KCuHfF7 (Cmcm): theory against experiment

Volume
- calculated, r2SCAN+U: 13.2 Å³/atom
- calculated, r2SCAN: 13.24 Å³/atom
- experiment: 13.37 Å³/atom (diffraction)